Computed values

DFT (PBEsol) predicts that BaMg₂Ge₂ (I4/mmm) (constrained to the BaMg₂Au₂ lattice) has a density of states within about 0.2 eV of the Fermi level of 0.551 states/eV per atom, a Drude plasma energy (mean over directions) of 4.024 eV, a Drude plasma energy (in the basal plane) of 3.913 eV, a Drude plasma energy (along c) of 4.239 eV, a resistivity times mean free path, ρλ (mean over directions) of 15.29 10⁻¹⁶ Ω m² and a resistivity times mean free path, ρλ (in the basal plane) of 17.14 10⁻¹⁶ Ω m².

hybrid DFT (HSE06) gives Bi₂O₂Te (I4/mmm) (biaxially strained by +1.6% in the (110) plane) an energy relative to the unstrained cell of 4.912 meV/atom and a mean in-plane stress, positive in tension of 2.360 GPa.

rVV10 gives NiCuC₄N₄ (Cmcm) a largest spin moment on one atom of 0.650 μB.

DFT (r2SCAN) predicts that In₃AlP₃Sb (R3m) (+1.12% [0001]/[112̄0] shear strain) has an energy relative to the unstrained cell of 0.294 meV/atom and a shear stress of 0.316 GPa.

DFT (PBEsol) predicts that ordered In₀.₂₅Al₀.₇₅Sb (P3m1) has a volume of 30 Å³/atom.

SG4 predicts that TiIrCoGe (I4̄m2) has a lowest optical phonon at the zone centre (negative if imaginary) of 121.9 cm⁻¹.

OFR2 gives B2 PdCu a density of states within about 0.2 eV of the Fermi level of 0.990 states/eV per atom and a mean Fermi velocity of 3.013 10⁵ m/s.

rMS-RPBEl predicts that AgAl₃As₂Se₂ (P4̄m2) has an energy of formation of -0.5 eV/atom.

hybrid DFT (HSE06) gives SrSnTeO₆ (P312) a mean electron mass of 0.42 m_e.

SevenNet-0+D3(BJ) (machine-learned potential) gives rhombohedral KNbO3 (R3m) (+2% biaxial strain in the (0001) plane) a volume of 14 Å³/atom. As measured, unstrained KNbO3 (P4mm) has a volume of 12.98 Å³/atom (diffraction).

r2SCAN+SOC gives Pb4Cd2Se5Te (P-3m1) an energy of formation of -0.6 eV/atom.

DFT (PBEsol) gives rock-salt BaO (Fm-3m) (+4.5% shear strain between [001] and [110]) (remark: without LO-TO splitting) a top optical phonon of 79 cm-1. Measurements on unstrained BaO (Fm-3m) find a highest zone-centre phonon of 146 cm⁻¹ (infrared TO mode).

DFT (r2SCAN) predicts that HfSi₂GeO₈ (Cmm2) has a mean electron mass of 0.48 m_e.

MACE-MPA-0 (machine-learned potential) gives AgPt (P4/nmm) (on the lattice of RuPt) a lowest optical phonon at the zone centre (negative if imaginary) of 100.0 cm⁻¹.

DFT-LDA gives VAu4 (C2/m) a net moment of 0.0 μB/atom. Measurements on VAu4 (I4/m) find a saturation moment per atom of 0.2013 μB (pulsed-field magnetization).

WC gives Mg₄SSe₂Te (P4̄m2) (remark: doubtful: it includes the strain energy of another functional's geometry) an energy of formation of -1.2 eV/atom.

DFT (r2SCAN) predicts that ScGe2NbO8 (I-4m2) has a lowest optical phonon at the zone centre (negative if imaginary) of 105.4 cm⁻¹, a mean lattice thermal conductivity at 300 K of 8.985 W/(m K), a lattice thermal conductivity across the c axis at 300 K of 8.673 W/(m K), a lattice thermal conductivity along the c axis at 300 K of 9.609 W/(m K) and a mean lattice thermal conductivity at 300 K with a single isotope of each element of 9.048 W/(m K).

hybrid DFT (HSE06) predicts that Mn₃B₄ (Immm) has a calculated band gap of 0.0 eV. In experiments on it, the band gap is 0 eV (metallic, no gap).

HSEsol predicts that Y₂SiSe (P4/mmm) (remark: without LO-TO splitting) has a top optical phonon of 291 cm-1.

DFT (r2SCAN) gives SiC₃O₈ (C2) a bulk modulus of 97 GPa.

DFT (PBEsol) gives ordered Mg₀.₅Hg₀.₅S (R3m) a hole mass (harmonic mean over directions) of 0.265 m_e, a shear modulus (Hill average) of 16.51 GPa, a Young's modulus (Hill average) of 45.29 GPa, an elastic constant C11 of 88.89 GPa and an elastic constant C12 of 49.77 GPa.

r2SCAN+rVV10 predicts that ordered Ta₀.₂₅Nb₀.₇₅N (Cm) has a volume of 11 Å³/atom.

DFT (r2SCAN) predicts that Sr₂Fe₂OS₂Cl₂ (I4/mmm) has a density of 4.173 g/cm³, a mean distance to the nearest neighbour of 2.569 Å, a lattice constant a of 4.236 Å, a lattice constant c of 19.42 Å and a mean distance from the Cl site to its 4 nearest neighbours of 2.860 Å.

DFT (r2SCAN) gives Sr2PtO4 (Cmmm) a density of 6.128 g/cm³, a mean distance to the nearest neighbour of 2.193 Å, a lattice constant a of 7.358 Å, a lattice constant b of 9.628 Å, a lattice constant c of 3.323 Å and a mean distance from Sr to its 6 nearest neighbours of 2.493 Å.